Simulation summary

Task: estimate the r2SCAN result for Pd4S (P-421c, No. 114) (remark: −2.01 eV and −1.73 eV on other faces).
Answer: energy of adsorption of CO (r²SCAN meta-GGA) -2.10 eV

Task: estimate the r2SCAN result for Rb2SnP2 (Ibam).
Answer: density ρ 3.41 g/cm³, formation energy with respect to competing phases 8 meV atom⁻¹ and cohesion energy 2.79 eV per atom

Q: What does r2SCAN with the RPA's correction give for V_Pd^{×} in Heusler InZrPd2?
A: The RPA-corrected E_f(V_Pd) is 1.78 eV.

Q: What does r2SCAN+U give for orthorhombic MnTmO3 (remark: 4f moments left out)?
A: The largest atomic magnetic moment is 3.34 Bohr magnetons, the saturation magnetic polarisation Js is 0.85 T and the FM stabilisation energy against the most favourable competing order is 4 meV per magnetic atom.
In experiments on it, the ordered moment is 3.75 μB (orthorhombic perovskite, for Mn, 2 K, neutron powder diffraction).